Computed values

With MACE-MPA-0 (machine-learned potential), we obtain for V2CN in P4/mmm a volume of 8.8 Å³ per atom.
With DFT-PBE, we obtain for Li5PO in F-43m a volume of 14.9 Å³ per atom.
With PET-OMAD-S+D3(BJ) (machine-learned potential), we obtain for WMoS4 in Cm (-3.6% biaxial strain in the (100) plane) a volume of 15.4 Å³ per atom.
With DFT-PBEsol, we obtain for InAs in P63/mmc a volume of 22.9 Å³ per atom. Experiment gives InAs (F-43m) a volume of 27.79 Å³/atom (diffraction).
Calculations on VLiCs2S4 in Fddd (under uniaxial strain of -1.2% in the [010] direction) with DFT-PBEsol yield a volume of 29.6 Å³ per atom. Experiment gives unstrained VLiCs2S4 (Fddd) a volume of 29.98 Å³/atom (diffraction).
With PET-OMat-S (machine-learned potential), we obtain for Co7Zr4Ge6 in Im-3m (-0.8% (001) biaxial strain) a volume of 14.3 Å³ per atom.
With DFT-PBE, we obtain for Co3S4 in Fd-3m a volume of 14.3 Å³ per atom. When it is measured, the volume is 14.91 Å³/atom (diffraction).
With DFT-PBE, we obtain for TaLaO4 in P2/c a volume of 14.1 Å³ per atom. Experiment gives TaLaO4 (Cmc21) a volume of 13.61 Å³/atom (diffraction).
With DFT-PBE, we obtain for ordered Na0.5Li0.5Ta0.5Nb0.5O3 in C2 (+1% (100) biaxial strain) a volume of 13.6 Å³ per atom.
Calculations on RuTiBa2O6 in P4/mmm (under an applied pressure of 6 GPa) with DFT-PBE yield a volume of 12.7 Å³ per atom.
With WC, we obtain for Ge2SiC in Pmm2 a volume of 16.2 Å³ per atom.
With DFT-PBEsol, we obtain for AlGaInSb3 in Imm2 a volume of 30.6 Å³ per atom.
With DFT-r2SCAN, we obtain for ZrVN2 in R-3m (at 4 GPa) a volume of 10.2 Å³ per atom.
Calculations on CuPt-ordered GaAlAs2 in R3m with DFT-PBEsol yield a volume of 23.3 Å³ per atom.
Calculations on LaMnO3 in Pnma (-0.8% biaxial strain in the (001) plane) with SevenNet-l3i5 (machine-learned potential) yield a volume of 12.6 Å³ per atom. In experiments on unstrained LaMnO3 (Pnma), the volume is 12.14 Å³/atom (diffraction).
With MACE-MPA-0 (machine-learned potential), we obtain for fcc Y in Fm-3m a volume of 32.4 Å³ per atom. In experiments on Y (P63/mmc), the volume is 33.79 Å³/atom (diffraction).